Computed values

Calculations on HfNbSi2As2 in #99 with HSE06 hybrid DFT (remark: without LO-TO splitting) yield a highest-frequency Γ mode without LO–TO splitting of 387 1/cm.
Calculations on PbSnTeSe in #11 with DFT (PBEsol) (remark: without LO-TO splitting) yield a highest-frequency Γ mode without LO–TO splitting of 122 1/cm.
Calculations on orthorhombic tungsten monophosphide with r2SCAN meta-GGA (remark: without LO-TO splitting) yield a highest-frequency Γ mode without LO–TO splitting of 427 1/cm.
With DFT (PBEsol), we obtain for the Fe-Ir-Cu compound FeIrCu2 in #99 (remark: not the ground state; without LO-TO splitting) a highest-frequency Γ mode without LO–TO splitting of 294 1/cm.
Calculations on WZ indium monoarsenide (+1.6% uniaxial strain along [0001], other dimensions held) with vdW-DF2 (remark: without LO-TO splitting) yield a highest-frequency Γ mode without LO–TO splitting of 181 1/cm. In experiments on InAs (P63mc), the highest zone-centre phonon is 217.2 cm⁻¹ (nanostructure, 78 K, Raman scattering).
Calculations on the chromium tungsten antimonide Cr3WSb8 in #89 with r2SCAN meta-GGA (remark: without LO-TO splitting) yield a highest-frequency Γ mode without LO–TO splitting of 201 1/cm.
Calculations on SiGe3 in R3m with DFT (PBEsol) (remark: without LO-TO splitting) yield a highest-frequency Γ mode without LO–TO splitting of 396 1/cm.
Calculations on Ge3Si7 in Imm2 with HSE06 hybrid DFT (remark: without LO-TO splitting) yield a highest-frequency Γ mode without LO–TO splitting of 511 1/cm. When Ge3Si7 (alloy, Fd-3m) is measured, the highest zone-centre phonon is 499 cm⁻¹ (film, Raman).
With DFT (PBEsol), we obtain for cadmium metaborate (CdB2O4) in #66 (+1.6% uniaxial strain along [100], other dimensions held) (remark: without LO-TO splitting) a highest-frequency Γ mode without LO–TO splitting of 1182 1/cm.
With rVV10, we obtain for 4H-SnS2 in P63mc (remark: without LO-TO splitting) a highest-frequency Γ mode without LO–TO splitting of 330 1/cm. When SnS2 (P-3m1) is measured, the highest zone-centre phonon is 339 cm⁻¹ (single crystal, room-temperature far-infrared reflectivity).
Calculations on Hf2Au3 in P4/nmm with DFT (PBEsol) (remark: without LO-TO splitting) yield a highest-frequency Γ mode without LO–TO splitting of 167 1/cm.
Calculations on RbBrF2 in #194 (+2% biaxial strain in the (0001) plane, other dimensions held) with HSE06 hybrid DFT (remark: without LO-TO splitting) yield a highest-frequency Γ mode without LO–TO splitting of 507 1/cm.
Calculations on the Sr-La-Hg compound SrLa2Hg3 in #123 with HSEsol (remark: without LO-TO splitting) yield a highest-frequency Γ mode without LO–TO splitting of 109 1/cm.
With HSE06 hybrid DFT, we obtain for the Sc-Ni-Ga compound Sc2NiGa in #123 (remark: without LO-TO splitting) a highest-frequency Γ mode without LO–TO splitting of 258 1/cm.
With vdW-DF-C09, we obtain for the Mg-Zr-Ga compound MgZrGa2 in #123 (remark: without LO-TO splitting) a highest-frequency Γ mode without LO–TO splitting of 304 1/cm.
Calculations on the barium copper arsenide BaCu2As2 in #129 with r2SCAN meta-GGA (remark: without LO-TO splitting) yield a highest-frequency Γ mode without LO–TO splitting of 188 1/cm.
Calculations on WIrCuAl3 in P2/m with DFT (PBEsol) (remark: without LO-TO splitting) yield a highest-frequency Γ mode without LO–TO splitting of 380 1/cm.
Calculations on ZrTiPd2Cu2In2 in #115 with HSE06 hybrid DFT (remark: without LO-TO splitting) yield a highest-frequency Γ mode without LO–TO splitting of 217 1/cm.
Calculations on Rh2O3(II)-type diindium trioxide (+1.5% uniaxial strain along [010], other dimensions held) with r2SCAN+D4 (remark: without LO-TO splitting) yield a highest-frequency Γ mode without LO–TO splitting of 613 1/cm. Experiment gives unstrained In2O3 (cubic bixbyite, Ia-3) a highest zone-centre phonon of 636.2 cm⁻¹ (single crystal, 10 K, Raman spectroscopy).
Calculations on the Sr-Cu compound SrCu5 in #216 with r2SCAN meta-GGA (remark: without LO-TO splitting) yield a highest-frequency Γ mode without LO–TO splitting of 253 1/cm.
With r2SCAN meta-GGA, we obtain for MgGaAlSeS2Te in #1 (-0.8% biaxial strain in the (001) plane) (remark: without LO-TO splitting) a highest-frequency Γ mode without LO–TO splitting of 430 1/cm.
With BEEF-vdW, we obtain for SnGeSe4 in #12 (-0.75% biaxial strain in the (100) plane) (remark: without LO-TO splitting) a highest-frequency Γ mode without LO–TO splitting of 263 1/cm.
With DFT (PBEsol), we obtain for BeCd2S3 in P3m1 (remark: without LO-TO splitting) a highest-frequency Γ mode without LO–TO splitting of 628 1/cm.
With DFT (PBEsol), we obtain for the In-Ga-Bi compound In3Ga2Bi5 in #160 (remark: without LO-TO splitting) a highest-frequency Γ mode without LO–TO splitting of 174 1/cm.
Calculations on Si4GeSn3 in R3m (+1% biaxial strain in the (0001) plane) with r2SCAN meta-GGA (remark: without LO-TO splitting) yield a highest-frequency Γ mode without LO–TO splitting of 454 1/cm.
Calculations on ScNi4Cu in F-43m (at 4 GPa) with MACE-MPA-0 (machine-learned potential) (remark: without LO-TO splitting) yield a highest-frequency Γ mode without LO–TO splitting of 357 1/cm.
With AM05, we obtain for B2 ruthenium monoaluminide (remark: without LO-TO splitting) a highest-frequency Γ mode without LO–TO splitting of 329 1/cm.
Calculations on the magnesium zirconium nitride Mg2ZrN2 in #164 (-3% uniaxial strain along [0001]) with HSE06 hybrid DFT (remark: without LO-TO splitting) yield a highest-frequency Γ mode without LO–TO splitting of 526 1/cm.
Calculations on Y2NO in R-3m with MACE-MPA-0 (machine-learned potential) (remark: without LO-TO splitting) yield a highest-frequency Γ mode without LO–TO splitting of 405 1/cm.
With PET-OMat-S (machine-learned potential), we obtain for the In-Bi compound In4Bi in #164 (remark: without LO-TO splitting) a highest-frequency Γ mode without LO–TO splitting of 97 1/cm.
Calculations on the tantalum nickel silicide TaNiSi in #216 (at 20 GPa) with vdW-DF3-opt1 (remark: without LO-TO splitting) yield a highest-frequency Γ mode without LO–TO splitting of 356 1/cm.
Calculations on MgGeN2 in P63/mmc (on the lattice of FeGeN2) with HSE06 hybrid DFT (remark: without LO-TO splitting) yield a highest-frequency Γ mode without LO–TO splitting of 1074 1/cm.